DFT results

When ZrAgGe₂ in P4/nmm, tetragonal is calculated with MACE-MPA-0 (machine-learned potential), the lowest ω_opt(Γ) (< 0 if imaginary) is 69.28 cm^-1.
We ran DFT-HSE06 on ordered Cd₀.₂Zn₀.₈Te in R3m, rhombohedral and found that its lowest ω_opt(Γ) (< 0 if imaginary) is 27.13 cm^-1.
When KCaI2Br in P1 (+3% biaxial strain in the (001) plane) is calculated with DFT-PBEsol, the lowest ω_opt(Γ) (< 0 if imaginary) is 31.03 cm^-1, the one-third of the trace of the high-frequency dielectric tensor is 3.113 and the mean long-wavelength refractive index is 1.764.
When SrCdZn₂Si₂ in P3̄m1, trigonal is calculated with PET-OMat-S (machine-learned potential), the lowest ω_opt(Γ) (< 0 if imaginary) is 65.23 cm^-1.
When Ni₄AuCuSn₂ in Amm2, orthorhombic is calculated with SevenNet-l3i5 (machine-learned potential), the lowest ω_opt(Γ) (< 0 if imaginary) is 56.93 cm^-1.
When ZnGa2SnAs4 in I-42m is calculated with DFT-PBEsol, the lowest ω_opt(Γ) (< 0 if imaginary) is 65.46 cm^-1.
When Rb₂TiCl₄Br₂ in I4/mmm, tetragonal (biaxial ε_∥ = +2.4%, (001) plane) is calculated with DFT (LDA), the lowest ω_opt(Γ) (< 0 if imaginary) is 30.81 cm^-1.
Experiment gives unstrained MoTe2 (P63/mmc) a thermal conductivity of 19 W/(m K) (single crystal, in the basal plane, 300 K, beam-offset TDTR) and a thermal conductivity of 2.5 W/(m K) (single crystal, along c, 300 K, TDTR). We ran r2SCAN+rVV10 on 2H-MoTe2 in P63/mmc (-0.5% uniaxial strain along [1-100]) and found that its lowest ω_opt(Γ) (< 0 if imaginary) is 23.69 cm^-1, its κ_l,avg (300 K) is 18.88 W/(m K), its lattice thermal conductivity κ_⊥ (normal to c) at 300 K is 27.09 W/(m K), its lattice thermal conductivity parallel to c (300 K) is 2.472 W/(m K) and its directionally averaged lattice thermal conductivity at 300 K without isotope scattering is 20.23 W/(m K).
We ran DFT-PBEsol on Sr₃Sc₂O₆ in I4/mmm, tetragonal (biaxial ε_∥ = +2.4%, (001) plane) and found that its lowest ω_opt(Γ) (< 0 if imaginary) is 39.35 cm^-1, its one-third of the trace of the high-frequency dielectric tensor is 4.071, its mean long-wavelength refractive index is 2.018 and its optical anisotropy Δn (n_e − n_o) is -0.005.
When Sr2AuGe in Amm2 is calculated with PET-OMAD-S (machine-learned potential), the lowest ω_opt(Γ) (< 0 if imaginary) is 64.13 cm^-1.
We ran DFT-PBEsol on Mg5CdTe6 in P31m and found that its lowest ω_opt(Γ) (< 0 if imaginary) is 34.08 cm^-1, its one-third of the trace of the high-frequency dielectric tensor is 5.972, its mean long-wavelength refractive index is 2.444 and its optical anisotropy Δn (n_e − n_o) is 0.023.
When Mg₂ZnO₃ in C2/c, monoclinic is calculated with DFT-PBEsol, the lowest ω_opt(Γ) (< 0 if imaginary) is 155.7 cm^-1, the κ_l,avg (300 K) is 11.87 W/(m K) and the directionally averaged lattice thermal conductivity at 300 K without isotope scattering is 12.07 W/(m K).
When In₄BiSb₃ in P4̄3m, cubic (uniaxially strained by +2.4% along [001]) is calculated with DFT (LDA), the lowest ω_opt(Γ) (< 0 if imaginary) is 31.14 cm^-1.
When CoSnF6 in R-3 is calculated with PET-OMat-S (machine-learned potential), the lowest ω_opt(Γ) (< 0 if imaginary) is 98.35 cm^-1.
When Rb2ThPbSeS3 in Pm is calculated with SevenNet-0 (machine-learned potential), the lowest ω_opt(Γ) (< 0 if imaginary) is 14.16 cm^-1.
When pyrite-type GeN₂ (biaxial ε_∥ = +1%, (001) plane) is calculated with DFT-PBEsol, the lowest ω_opt(Γ) (< 0 if imaginary) is 211.7 cm^-1, the one-third of the trace of the high-frequency dielectric tensor is 7.623 and the mean long-wavelength refractive index is 2.761.